First-principles data

compound	space group	case	functional	remark	calculated lowest direct band-gap energy E_dir [eV]	lab value
4H-SiC	-	initial structure: P63mc	r2SCAN meta-GGA	-	3.789	SiC (cubic, F-43m): smallest direct gap 6.0 eV (300 K)
Ca2HfSnO6	Fm-3m	in the unit cell of Sr2HfSnO6	PBE0@PBE	-	5.626	-
Al4PN3	Cm	-	HSE03	-	1.121	-
Zn6S5Se	P3m1	+1.5% (0001) biaxial strain	HSE06@PBE	-	2.720	-
ZrWO5	Pm	+2% (001) biaxial strain	GW (G0W0@PBE)	-	2.311	-
Ba2SrCaTi4O12	I4/mmm	-3% (110) biaxial strain	DFT-LDA	-	1.780	-
CuBiSeCl2	Cmcm	-	DFT-LDA	-	0.622	CuBiSeCl2 (Pnma): band gap 1.33 eV (powder, 300 K, diffuse reflectance)
Ba2BiTaO6	Amm2	-	HSE06@PBE	-	1.726	Ba2BiTaO6 (R-3): band gap 3.2 eV (film, 40 nm, optical absorption)
CsTlTiCl6	P3m1	-	GGA-PBEsol	-	2.175	-
SiO2	C2	-	GGA-PBE	-	5.638	SiO2 (P42/mnm): optical gap 8.75 eV (single crystal, 290 K, optical absorption threshold)
GaAl5Sb3As3	Pm	under uniaxial strain of +1.5% in the [001] direction, other dimensions fixed	GGA-PBEsol	-	0.450	-
BaPbZr2O6	I-42m	-	HSEsol	-	4.547	-
Sn2Ge2SeTe3	Pm	uniaxially strained by -1.5% along [100]	DFT-LDA	doubtful: the gap is so narrow that the bands may be crossed or inverted	0.334	-
Ca2BiNbO6	Pmm2	-	HSE06@PBE	-	3.138	-
GaAlN2	P3m1	-3.6% (0001) biaxial strain	LAK	-	3.487	-
MgZn3O4	I-42m	-	PBE+U	-	1.875	Mg0.25Zn0.75O (alloy, wurtzite, P63mc): band gap 3.8 eV (film, 300 K, optical absorption)
AgScSTe	P1	-	HSE06 hybrid DFT	-	2.042	-
KSbS2	R-3m	-	GW (G0W0@PBE)	-	2.026	KSbS2 (C2/c): band gap 1.67 eV (polycrystal, 300 K, database entry flagged as not calculated)
baddeleyite-type HfO2	-	-2% (001) biaxial strain	PW91	-	4.178	unstrained HfO2 (monoclinic, P21/c): smallest direct gap 5.61 eV (powder, 300 K, diffuse reflectance)
BaCaHf2O6	P4/mmm	-	GGA-PBE	-	3.815	-
Tl3GeF7	P4/mbm	+0.8% (001) biaxial strain	r2SCAN meta-GGA	-	3.946	-
CaCN2	R-3m	uniaxially strained by +1.2% along [11-20]	HSE06@PBE	-	5.449	-
Au2ZnGeS4	I-42m	-	PBE0	-	1.278	-
MgO	Fm-3m	(111)-plane biaxial strain: +1.6%, cell clamped out of plane	GLLB-SC	-	7.538	unstrained MgO (Fm-3m): band gap 7.8 eV
GaN	P-6m2	-	DFT-LDA	-	1.800	GaN (P63mc): band gap 3.3 eV (0 K, direct)
thortveitite-type Y2Si2O7	-	-	GGA-PBE	-	4.829	-
NaCl	Fm-3m	in the unit cell of NaBr	GW (G0W0@PBE)	-	7.501	unstrained NaCl (rock-salt, Fm-3m): band gap 8.5 eV (approximate)
KNbO3	P4mm	-	GGA-PBE	-	2.445	-
PbBe3O4	P-62c	-	r2SCAN meta-GGA	-	3.761	-
ScAlN2	P3m1	-	PBE0	-	4.978	-
MgCd2Se3	P2_1	uniaxially strained by -0.5% along [010]	HSE03	-	2.014	-
defect chalcopyrite HgAl2Se4	-	-	HSE06@PBE	-	2.394	-